First-principles data

Calculations on F6SrZn2 (space group P-31m) (uniaxial strain ∥ [1-100]: +2%) with r2SCAN+D3(BJ)-ATM yield a mean electronic relative permittivity of 2.183 and a long-wavelength refractive index (mean over directions) of 1.478.
With SG4, we obtain for BeCdHg2Te4 (space group I-4) a hole mass (harmonic mean over directions) of 0.115 m_e.
Calculations on Sc2AuCuGe2 (space group P3m1) with hybrid DFT (HSE06) yield a calculated band gap of 0.00 eV.
With DFT (PBEsol), we obtain for AlAsSZn (space group R3m) (remark: doubtful) a static dielectric constant of 10.7.
Calculations on ordered KI1.5Br0.5 (space group C2/m) with hybrid DFT (HSE06) yield a formation energy of -1.14 eV/atom.
Calculations on GePdZr (space group P63mc) with DFT-LDA yield a volume of 17.0 Å³/atom.
With SevenNet-l3i5 (machine-learned potential), we obtain for Ti2ZnN (space group Cmcm) a formation energy of -1.12 eV/atom.
With MS1, we obtain for orthorhombic SSn (space group Pnma) (-1.5% equibiaxial strain in (001)) (remark: doubtful: the cell may not be fully relaxed) a calculated band gap of 0.96 eV. As measured, unstrained SSn (orthorhombic (GeS-type, Pnma)) has a band gap of 1.16 eV (single crystal, 20 K, x-polarised optical absorption).